DFT results

Q: What does scalar-relativistic r2SCAN give for the Na–Hg pair (neutral atoms, isolated) (lowest of the calculated electronic states)?
A: The E_HOMO at R = 0.6 Å is -6.00 eV, the E_HOMO at R = 0.7 Å is -4.73 eV, the E_HOMO at R = 0.8 Å is -4.21 eV, the E_HOMO at R = 0.9 Å is -4.25 eV, the E_HOMO at R = 1 Å is -4.17 eV and the E_HOMO at R = 1.1 Å is -3.90 eV.

Q: What does rev-vdW-DF2 give for the band of the antisymmetric deformation of GeH3 bonded to Ge (2 modes per cell) at the reacting site after the step GeH4(g) + Cl* → GeH3* + HCl(g) (at a surface Ge atom next to Si) on Cl:Si(001)-2×1 (2.4 nm² supercell) (remark: not checked against measurements; the product may have lower forms)?
A: The infrared band strength per cell for out-of-plane polarisation is 0.3 km/mol.

Q: What does r2SCAN+rVV10 give for (001)-oriented polar orthorhombic Hf0.5Zr0.5O2 (space group Pca2_1) between short-circuited (110)-oriented tungsten electrodes (8 cation planes thick, ordered alloy, bcc W strained to fit the film, abrupt single-domain model, polarization counted from cubic fluorite, with 1/2 O added and 1/2 H added for each outermost cation at its top interface, polarized toward the top interface) (remark: not checked against measurements; includes any change in the interface's reconstruction)?
A: The energy change from the stoichiometric interface (relative to O2 and H2 at 0 K, uncorrected) is -4.55 eV per OH added.

Q: What does r2SCAN give for Zn segregant at the N-terminated Cu(111)/TiN(111) coincidence interface (solute at an Cu site, 0.8 Å from the interface plane, 0.66 nm² of interface per solute atom, matching 4:3 surface unit cells, rotated 30°, TiN at -2.4% and -2.4% strain) (remark: not checked against measurements; an idealized interface, with no sites tried inside the TiN)?
A: The E_seg vs. substitutional solute in bulk Cu (E_seg < 0: segregation favored) is 0.01 eV.

Task: estimate the ωB97M-V//r2SCAN+rVV10 result for the reaction Hf(NEtMe)4 → Hf(NEtMe)3* + NEtMe* (with further changes of bonds; Hf(NEtMe)4 = tetrakis(ethylmethylamido)hafnium) on hydroxylated m-ZrO2(-111) with 4.5 bridging OH/nm² (1.33 nm² surface unit cell) (remark: not checked against measurements; other bonds change too).
Answer: reaction energy to the adsorbed products relative to the separated reactants (annealed surface) -4.85 eV

Task: estimate the scalar-relativistic CCSD(T) result for the Mn–Ir pair (neutral atoms, isolated) (lowest-energy state found, zero impact parameter, as a function of c.m. collision energy) (remark: not checked against measurements; lacks spin-orbit coupling, which matters here; less sure, as one determinant describes the pair poorly).
Answer: r_min at 1 eV 1.776 Å and r_min at 3 eV 1.677 Å

Q: What does RPBE//r2SCAN+rVV10 give for pentakis(dimethylamido)tantalum adsorbed on clean molybdenum (110) surface (1.12 nm² surface unit cell) (remark: not checked against measurements; the adsorbed molecule has a nearly broken bond)?
A: The molecular adsorption energy, E(surface + molecule) − E(surface) − E(molecule) is 1.70 eV.

Task: estimate the r2SCAN+rVV10 result for Lu-doped rutile TiO2 with 2 Lu replacing Ti and 1 O vacancy per 8 formula units (most stable arrangement identified, unstressed, Imm2 (No. 44)) (remark: not checked against measurements).
Answer: avg. bond distance for Ti 1.909 Å, shortest Ti–X bond (X = any bonded atom) 1.764 Å, Ti effective coordination number 5, largest deviation of Ti from its ideal lattice site 0.43 Å, avg. bond distance for Lu 2.177 Å and shortest Lu–X bond (X = any bonded atom) 2.149 Å

Q: What does transition-state theory on r2SCAN+rVV10 give for the reaction [CH3S]* + HfCp(NMe2)3 → NMe2* + [CH3S]Hf(C5H5)(NMe2)2 (HfCp(NMe2)3 = (cyclopentadienyl)tris(dimethylamido)hafnium) at a full inhibitor layer of methanethiol (bound by MeSH → CH3S* + ½ H2; 8.1 per nm²), less one molecule per cell, on clean tungsten (110) surface (1.48 nm² slab cell, gas phase at 10 Pa) (remark: not checked against measurements; from a constrained structure, not a true saddle; the reference layer relaxed to a lower form; with estimated vibrations)?
A: The log10 of the pre-exponential factor for the reaction from the adsorbed state in s⁻¹ at 250 °C is 8.2 and the log10 of the rate constant from the adsorbed state in s⁻¹ at 250 °C is -40.7.

Task: estimate the PBEsol result for LaCu2 (P6/mmm, hexagonal).
Answer: lattice constant a 4.2682 Å and unit-cell edge length c 3.7694 Å
When it is measured, a = 4.346, c = 3.82 Å (300 K, powder X-ray diffraction).

Q: What does HSE06 (relaxed in HSE06) + transition-state theory with r2SCAN prefactors give for the interstitial H2 molecule in InGaZnO4 (amorphous) (averaged over void-adjacent sites) (remark: a learned potential made the glass; not checked against measurements)?
A: The log10 of the lowest-barrier hop rate per second for H2 migration, charge 0, at 100 °C is -0.8, the log10 of the lowest-barrier hop rate per second for H2 migration, charge 0, at 250 °C is 3.0 and the log10 of the lowest-barrier hop rate per second for H2 migration, charge 0, at 400 °C is 5.1.

Task: estimate the r2SCAN ΔSCF on HSE06 geometries result for an O atom (bonded to 1 Si at 1.69 Å, 1 Zr at 2.17 Å and 1 Hf at 2.24 Å; 3.7 Å from the defect's centre; 1.2 Å into the orthorhombic Hf0.5Zr0.5O2 from the interface) at an O vacancy (charge +2; 2.1 Å into the amorphous SiO2 from the interface) in a stack of orthorhombic Hf0.5Zr0.5O2(100) on amorphous SiO2 (remark: atoms' shifts narrowly missed their lab check; one small model of the interface; the alloy is an ordered stand-in; includes a wider rearrangement of the stack).
Answer: core-level O 1s binding-energy shift (relative to the mean line inside the orthorhombic Hf0.5Zr0.5O2 without the defect) 1.21 eV

Q: What does r2SCAN-D4//ωB97X-D3(BJ) give for the gas-phase dissociative ionization e⁻ + ZrCp2Me2 → ZrCp2Me⁺ + CH3 + 2 e⁻ (remark: not checked against measurements)?
A: The reaction threshold energy from thermochemistry at 0 K is 8.17 eV.

Task: estimate the rev-vdW-DF2 result for adsorbed CN on the (111) surface of copper (0.9 nm² surface supercell).
Answer: Φ(θ = 1.1 nm⁻²) 5.71 eV, average QTAIM (Bader) charge per adsorbate at 1.1 nm⁻² -0.59 e, Φ(θ = 4.4 nm⁻²) 7.30 eV, average QTAIM (Bader) charge per adsorbate at 4.4 nm⁻² -0.54 e, Φ(θ = 5.5 nm⁻²) 7.25 eV and average QTAIM (Bader) charge per adsorbate at 5.5 nm⁻² -0.54 e

Q: What does HSE06 give for C on O's site next to N on O's site in β-Ga2O3 (C2/m) (charge 0, spin 1/2, on the O site with 3 Ga at a mean 1.87 Å and the O site with 3 Ga at a mean 1.87 Å, about Cs symmetry, nucleus: Ga with 5 O at 1.94 to 2.10 Å and 1 N at 2.06 Å, 2.94 Å from the atom with the most spin) (remark: this charge is never the stable one; the isotropic part lacks core polarization)?
A: The ⁶⁹Ga isotropic hyperfine coupling is -21.5 MHz and the Ga-69 dipolar hyperfine constant A_dip (A∥ = A_iso + 2A_dip) is -0.53 MHz.

Task: estimate the HSE06 ΔSCF on r2SCAN geometries result for an In atom (with a share of the trapped electrons; neighbours O at 2.13, 2.14, 2.18 and 2.22 Å; nearest metal In at 3.24 Å; 1.91 Å from the defect) at an O vacancy (charge 0; the missing O was bonded to 3 In; nearest metals In at 1.9 Å, In at 1.9 Å, In at 2.0 Å, Ga at 3.5 Å and In at 3.8 Å) in amorphous oxide with a metal composition of In:Ga:Zn = 3:1:1 (remark: not checked against measurements; a learned potential made the glass).
Answer: In 3d XPS binding energy shift vs. the mean over In atoms in the defect-free film 0.05 eV

Q: What does rev-vdW-DF2 give for iPr-amd adsorbed on Ni/Si-terminated NiSi(010) (axes b < a < c) (iPr-amd: N,N'-diisopropylacetamidinate)?
A: The minimum adsorbate–surface N–Si distance is 1.86 Å, the length of the longest C-C bond within the adsorbed species is 1.53 Å and the maximum C-N bond length within the adsorbate is 1.51 Å.

Q: What does HSE06-D3(BJ)//r2SCAN+rVV10 give for the reaction pyridine → C5H4N* + H* (by C-H scission) on Cu2O(100) with 5.6×10¹⁴ cm⁻² bridging OH (copper native oxide model) (1.43 nm² surface unit cell) (remark: r2SCAN+rVV10 missed its lab check on barriers)?
A: The activation barrier from the adsorbed state is 1.73 eV and the energy of the transition state with respect to the separated reactants is 0.94 eV.

Task: estimate the r2SCAN-D4/SMD//B3LYP-D4 result for the aqueous cleavage of the Ge-S bond of Ge(OH)3-SGeH3 (a cluster model of sulfur-passivated germanium) by F⁻ (associative attack at 1 molar etchant, with 3 more water molecules included explicitly) (remark: this method missed its lab check).
Answer: effective activation Gibbs energy at 25 °C (maximum rise above the lowest preceding minimum, reactants included) 37.7 kJ/mol and log10(k_Eyring/s⁻¹) per bond at 25 °C with 1 mol/L etchant 6.2

Q: What does r2SCAN-D4/SMD//B3LYP-D4 give for aqueous-phase scission of the tungsten–oxygen bond in WO2(OH)-OWO2OH (a molecular model for WO3) by the OH⁻ ion (6 additional explicit water molecules, 1 M etchant, hydrolysis) (remark: this method missed its lab check; includes the metal's uptake of water; the metal may hold too few waters; forms with a further bridge, which can be much lower, were left out)?
A: The Gibbs energy change ΔG for forming the prereaction complex from the separated reactants at 25 °C is -110.9 kJ/mol, the Gibbs energy of activation Δ‡G from separated reactants (tungsten–oxygen bond cleavage, T = 25 °C) is -95.4 kJ/mol and the free energy of the product complex with respect to the isolated reactants at 25 °C is -107.1 kJ/mol.

Q: What does rev-vdW-DF2 on r2SCAN+rVV10 geometries give for Sb adatom on a free-standing graphene monolayer with one missing C atom (remark: the same calculation in r2SCAN+rVV10 missed its lab check)?
A: The binding strength at the deepest site, measured from the isolated atom (positive if bound) is 5.20 eV, the E_TS (through-sheet penetration, free atom = 0) is 0.43 eV, the energy relative to an adatom on the pristine sheet at its deepest site is -5.02 eV and the energy at the through-sheet saddle point with respect to an adatom on the defect-free sheet is 0.61 eV.

Task: estimate the r2SCAN result for slip by 1/2[11-1] on (112) in RuTi (Pm-3m) (remark: not checked against measurements).
Answer: unstable SFE with out-of-plane relaxation only 1790 mJ/m², normalised shear displacement at the peak of the γ-line, out-of-plane relaxation only 0.48, ideal shear strength (atoms relaxed only normal to the slip plane) 24.15 GPa and γ-surface energy at the full slip vector, atoms relaxed only perpendicular to the slip plane 1519 mJ/m²

Task: estimate the r2SCAN+rVV10 result for vacancy-compensated Cd-doped Pca2₁ HfO2, Cd on 3.12% of cation sites and vacancies on 1.56% of O sites (0 GPa, one Hf31CdO63 quasirandom supercell, spatially uniform +P to −P switching, tetragonal pathway) (remark: not checked against measurements).
Answer: ferroelectric switching energy barrier 68.2 meV per formula unit, reaction energy of polarization switching, E_final − E_initial, without dopant rearrangement 13.0 meV per formula unit and P_sp (half the switching charge along c) 49.9 μC cm⁻²

Q: What does rev-vdW-DF2//r2SCAN+rVV10 give for SiH2(NHtBu)2 adsorbed on Ge(100)-(2×1), with one H on each dimer atom (intact molecule, surface coverage 0.39 nm^-2) (remark: not checked against measurements)?
A: The adsorption energy, defined as E(adsorbate/surface) − E(surface) − E(free adsorbate) is -0.49 eV.

Task: estimate the ωB97M-V/C-PCM//B3LYP-D4 result for Si–N bond scission by NH4⁺/HF2⁻ in water for the Si(NH2)3-NHSiH3 cluster model of silicon nitride (1 M pre-complexed etchant, +3 explicit H2O, associative route) (remark: this method missed its lab check; probably overstates the barrier, as another protonated group would leave first; ωB97M-V's Si-N barriers are far below those from measured etch rates).
Answer: free energy of activation ΔG_act (25 °C, max. rise from reactants or any prior minimum, even off-path) 43.6 kJ/mol and log10 of the Eyring rate constant per bond (s⁻¹) at 25 °C and 1 M preassociated etchant 5.1

Q: What does rev-vdW-DF2 on r2SCAN+rVV10 geometries give for the reaction Si-N + H2O → Si-OH + H-N of one molecule with one Si-N bond in amorphous Si4O5N2 (at one 1.76 Å bond picked as typical, with the attacked Si bonded to 3 O and 1 N, and the leaving N to 3 Si at angles of 111° and 119° to the bond) (remark: the same calculation in r2SCAN+rVV10 missed its lab check on reaction energies; a learned potential made the glass)?
A: The reaction energy relative to the gas-phase molecule and the pristine glass (negative = exothermic) is 0.56 eV.

Task: estimate the r2SCAN result for Mn at the Σ7 (0001) twist boundary in hexagonal close-packed Ru (Ru-site substitution at the loosest site, GB area per solute 1.33 nm²) (remark: this method missed its lab check).
Answer: E_seg vs. substitutional solute in bulk Ru (E_seg < 0: segregation favored) -0.33 eV

Task: estimate the LAK on r2SCAN+rVV10 geometries result for 2H-MoS2 (P63/mmc) with Nb on 12.5% of the Mo sites (2.3×10²¹ cm⁻³) (bulk layered crystal, periodic array of neutral dopants, at the undoped r2SCAN+rVV10 lattice, no spin-orbit coupling) (remark: not checked against measurements).
Answer: change in VBM energy due to doping, with the host atom cores as reference 0.241 eV, retained spectral weight at the valence band maximum (VBM) 91 %, Nb-projected weight of the valence-band edge 9.5 %, ΔE_C on doping (host-core aligned) 0.101 eV, retained spectral weight at the conduction band minimum (CBM) 91 % and Nb-projected weight of the conduction-band edge 1.5 %

Q: What does LAK on r2SCAN geometries give for Si-site-doped SiGe (F-43m) with 3.7×10²⁰ P atoms per cm³ (1.56% of that sublattice) (ordered alloy supercell, periodic charge-neutral doping, pristine r2SCAN lattice constants, SOC not included) (remark: the same calculation in HSE06 missed its lab check)?
A: The calculated change in E_g with doping (host-like valence edge to host-like conduction edge) is -0.014 eV.

Task: estimate the harmonic transition-state theory on r2SCAN+rVV10//rev-vdW-DF2 result for the elementary step CHC* + O* → C2* + OH* on Pt(111) (remark: the same calculation in rev-vdW-DF2 missed its lab check on barriers).
Answer: log10 k_fwd (s⁻¹ per site, unit coverages) at 200 °C -3.1, log10 k_fwd (s⁻¹ per site, unit coverages) at 300 °C -0.2, log10 k_fwd (s⁻¹ per site, unit coverages) at 400 °C 1.8 and common logarithm of the rate constant of the back reaction in s⁻¹ per site, at 300 °C and unit coverages 7.2

Q: What does r2SCAN ΔSCF give for an O atom (neighbours Zn at 1.93 Å (which has 4 O), In at 2.09 Å (5 O), In at 2.14 Å (6 O); 2.01 Å from the defect) at an O vacancy (charge +2; the missing O was bonded to 2 In and 2 Zn; nearest metals Zn at 1.8 Å, In at 2.3 Å, Zn at 2.9 Å, In at 2.9 Å and Zn at 3.2 Å) in amorphous oxide with a metal composition of In:Ga:Zn = 2:1:2 (remark: not checked against measurements; a learned potential made the glass; without the cell's charged background, about 0.2 eV higher per unit of positive charge)?
A: The O 1s XPS binding energy shift vs. the mean over O atoms in the defect-free film is -0.34 eV.

Task: estimate the ωB97X-D3(BJ) result for gaseous AlS⁺ (triplet, cation of: aluminium monosulfide).
Answer: ZPVE 0.030 eV and ω_e 487 cm⁻¹